| compound | symmetry | system | measured | theory | remark | average volume per atom [Å^3/atom] |
|---|---|---|---|---|---|---|
| monoclinic zinc pyroarsenate | C2/m, No. 12 | ε_biax = -2.4% in the (010) plane | unstrained Zn2As2O7 (C2/c): volume = 12.13 Å³/atom (240 K, diffraction) | MACE-MPA-0 (machine-learned potential) | - | 12.3 |
| hexagonal Ti12In2TlSn | P-6m2, No. 187 | - | - | MACE-MPA-0 (machine-learned potential) | - | 18.1 |
| tetragonal Ba3ZrTi2O9 | P4/mmm, No. 123 | - | - | r2SCAN | - | 13.5 |
| orthorhombic PbNi2O3 | Cmmm, No. 65 | at p = 2 GPa | - | r2SCAN | - | 13.2 |
| Pb2SnTiO6 | P21/c | - | - | PET-OMAD-S (machine-learned potential) | - | 12.7 |
| Al3Ga5N8 | Pmm2 | - | - | LDA | - | 10.4 |
| tetragonal Pb2NbZrO6 | P4/mmm, No. 123 | - | - | MACE-MPA-0 (machine-learned potential) | - | 14.4 |
| trigonal Ge2S3Se | P3m1, No. 156 | - | - | PBE+D3(BJ) | - | 20.1 |
| monoclinic Sr2SeSO6 | Pm, No. 6 | - | - | PBEsol | - | 14.5 |
| orthorhombic NbCrN2 | Pmm2, No. 25 | -1.2% uniaxial deformation along [001] | - | WC | - | 9.3 |
| orthorhombic PtNi3Si4 | Cmc21, No. 36 | +0.8% uniaxial deformation along [010] | - | WC | - | 12.8 |
| orthorhombic AuAg | Imma, No. 74 | - | - | EAM (force field) | - | 16.7 |
| rhombohedral CdGeSTe | R3m, No. 160 | - | - | PET-OMat-S (machine-learned potential) | - | 25.3 |
| monoclinic TaNbO5 | Cm, No. 8 | - | - | MACE-MPA-0+D3(BJ) (machine-learned potential) | - | 14.3 |
| orthorhombic MoAg | Cmmm, No. 65 | ε_biax = -1.6% in the (001) plane | - | PET-OMat-S (machine-learned potential) | - | 16.1 |
| tetragonal BaSrGe2O6 | P4/mmm, No. 123 | - | - | rigid-ion Morse (force field) | - | 11.6 |
| Ru2Pt2GeSi3 | Pm | - | - | PBE | - | 14.8 |
| Cr2ZrO5 | Cmcm | - | - | PBE+U | - | 12.5 |
| hexagonal iron palladium | P-6m2, No. 187 | - | - | MACE-MPA-0 (machine-learned potential) | - | 14.1 |
| trigonal NbWSe3Te | P3m1, No. 156 | +2% uniaxial deformation along [1-100] | - | rev-vdW-DF2 | - | 22.6 |
| monoclinic Pt3PdGeSi3 | Pm, No. 6 | ε_biax = -1% in the (100) plane | - | PBEsol | - | 15.0 |
| tetragonal MgZnO2 | I41/amd, No. 141 | - | - | PET-OMAD-S (machine-learned potential) | - | 9.5 |
| α-titanium | P63/mmc, No. 194 | ε_biax = +1.6% in the (0001) plane | unstrained Ti (P63/mmc): volume = 17.66 Å³/atom (diffraction) | GFN1-xTB (tight binding) | - | 18.6 |
| tetragonal LaYAl2O6 | P4/mmm, No. 123 | ε_biax = -1.5% in the (001) plane | - | MACE-MPA-0 (machine-learned potential) | - | 10.5 |
| monoclinic TaW6 | C2/m, No. 12 | ε_biax = -2.4% in the (001) plane | - | EAM (force field) | - | 15.7 |
| CuAsF4 | Cmmm | - | - | PBE | - | 14.2 |
| tetragonal WReS6 | P4/m, No. 83 | - | - | MACE-MPA-0 (machine-learned potential) | - | 21.2 |
| rhombohedral Sc2In2AlN5 | R3m, No. 160 | - | - | PET-OMat-S+D3(BJ) (machine-learned potential) | - | 11.2 |
| monoclinic BaGa2As2 | P21/c, No. 14 | - | volume = 25.62 Å³/atom (200 K, diffraction) | PET-OMAD-S (machine-learned potential) | - | 25.2 |
| trigonal La2Au2MgSn | P3m1, No. 156 | - | - | PBE | - | 26.8 |
| monoclinic CuScW2O8 | P2, No. 3 | - | - | PBE | - | 11.7 |
| orthorhombic In2Ga2AlSb5 | C222, No. 21 | - | - | PBEsol | doubtful: it relaxed to a cell whose proportions differ from the given one's by over 8% | 31.1 |